At the HSE06 hybrid DFT level, Cd2 Se1 Te2 Zn1 (C222, #21) shows a theoretical E$_{gap}$ of 0.88 eV.
At the HSE06 hybrid DFT level, Br1 La2 O4 Sm1 (P4/mmm, #123) shows a theoretical E$_{gap}$ of 0.00 eV.
At the DFT (PBEsol) level, yttrium fluoroselenide (YSeF) (P4/nmm, #129) shows a theoretical E$_{gap}$ of 1.06 eV.
At the HSE12 level, O1 Sc2 (Fddd, #70) shows a theoretical E$_{gap}$ of 0.00 eV.
At the MS-PBEl level, Cs1 Cu1 O1 (Cmcm, #63) shows a theoretical E$_{gap}$ of 1.43 eV.
According to GW (G₀W₀@r2SCAN), In3AlSb4 (R3m) has a theoretical E$_{gap}$ of 0.77 eV.
According to DFT (PBEsol), Al9 Sr1 Y2 (R-3m, #166) (lattice fixed to that of LaY$_2$Al$_9$) has a theoretical E$_{gap}$ of 0.00 eV.
According to LDA (VWN), Co6 Lu1 Sc1 Ti4 (I4/mmm, #139) (at 7.5 gigapascals) has a theoretical E$_{gap}$ of 0.00 eV.
In experiments on unstrained AlAs (F-43m), the band gap is 2.17 eV (298 K). According to DFT-LDA, aluminum arsenide (AlAs) (sheared by +1.5% between the [001] and [110] axes) has a theoretical E$_{gap}$ of 1.33 eV.
According to HSE06 hybrid DFT, LaNiBi2 (P4/nmm) has a theoretical E$_{gap}$ of 0.00 eV.
According to mTASK, AgSn2P3 (Cc) has a theoretical E$_{gap}$ of 0.45 eV.
According to r2SCAN+D4, Ga2 Mg1 N4 Si1 (I-42m, #121) ((001) plane strained biaxially by +1.5%) has a theoretical E$_{gap}$ of 3.18 eV.
According to MS1, SrMg2Ti2O7 (Imm2) (at 4 GPa) has a theoretical E$_{gap}$ of 2.17 eV.
At the TASK level, γ-Ge$_2$SiN$_4$ ((111) plane strained biaxially by +3%) shows a theoretical E$_{gap}$ of 2.33 eV.
At the vdW-DF-cx level, YSc5AlN7 (R3m) shows a theoretical E$_{gap}$ of 0.00 eV.
Experimentally, SiP (Cmc21) has a band gap of 1.71 eV. At the HSE06+D3(BJ) level, silicon phosphide (SiP) (R3m, #160) shows a theoretical E$_{gap}$ of 0.84 eV.
According to HSE06 hybrid DFT, stannite-type CuMn$_2$InSe$_4$ (I-42m, #121) ((001) biaxial strain, ε$_∥$ = -2.25%, ε$_⊥$ = 0) has a theoretical E$_{gap}$ of 2.02 eV.
According to DFT-LDA, Ga1 Nb2 (P-62m, #189) has a theoretical E$_{gap}$ of 0.00 eV.
According to r2SCAN+SOC, Au3 Pd1 (I4/mmm, #139) has a theoretical E$_{gap}$ of 0.00 eV.
As measured, Al0.5In0.5P (alloy, F-43m) has a smallest direct gap of 2.69 eV (film, 5 K). At the HISS+SOC level, Al1 In1 P2 (I-42d, #122) ((001) plane strained biaxially by +1.5%) shows a theoretical E$_{gap}$ of 2.42 eV.
At the HISS level, RbKTl2Cu4Te4 (C2/m) shows a theoretical E$_{gap}$ of 1.52 eV.
At the HSE06 hybrid DFT level, TaNbCo2Si2 (P-4m2) (remark: doubtful: the step to a band edge, which was taken from another method's bands, may not hold here) shows a theoretical E$_{gap}$ of 1.71 eV.
According to WC, SnGe2Se6 (C2/c) has a theoretical E$_{gap}$ of 1.15 eV.
According to N12, MgCdZn2O4 (R3m) has a theoretical E$_{gap}$ of 0.73 eV.
According to DFT (PBEsol), BaYZn4 (Immm) (on the lattice of CaYZn4) has a theoretical E$_{gap}$ of 0.00 eV.
As measured, N2 S1 Zr2 (P63/mmc) has an optical gap of 2.9 eV (film, nanostructure, 99 nm, ellipsometry). According to DFT (PBEsol), N2 S1 Zr2 (I4/mmm, #139) has a theoretical E$_{gap}$ of 1.03 eV.
According to r2SCAN meta-GGA, Al7P2As3Sb2 (R3m) (+1.5% biaxial strain in the (10-10) plane) has a theoretical E$_{gap}$ of 0.47 eV.
At the DFT (PBEsol) level, ZnPt2In (Pmm2) (+0.5% biaxial strain in the (010) plane) shows a theoretical E$_{gap}$ of 0.00 eV.
As measured, HgO (Pnma) has a band gap of 2.21 eV (300 K). According to HSE06+D3(BJ), hexagonal mercury(II) oxide has a theoretical E$_{gap}$ of 2.69 eV.
At the HISS level, Ag4 Au1 Cu1 (C2/m, #12) shows a theoretical E$_{gap}$ of 0.00 eV.
According to HSE06 hybrid DFT, Bi1 Cu1 Rb2 (Cmcm, #63) has a theoretical E$_{gap}$ of 1.14 eV.
At the DFT (PBEsol) level, Ag3 Se4 Ti1 (P-43m, #215) shows a theoretical E$_{gap}$ of 0.00 eV.